Calculated properties

| formula | symmetry | system | functional | V/N [A^3/atom] | observed |
|---|---|---|---|---|---|
| In | I4/mmm | -2% uniaxial strain along [001] | DFT (PBEsol) | 25.4 | unstrained In (I4/mmm): volume = 25.49 Å³/atom (diffraction) |
| NbVNi2 | Imma, No. 74 | - | PET-OMat-S (machine-learned potential) | 13.4 | - |
| NiGa2S4 | C2/m | -1.5% uniaxial strain along [010] | rVV10 | 20.0 | - |
| Sc2GaN3 | Pmmm, No. 47 | - | HSE06 hybrid DFT | 10.7 | - |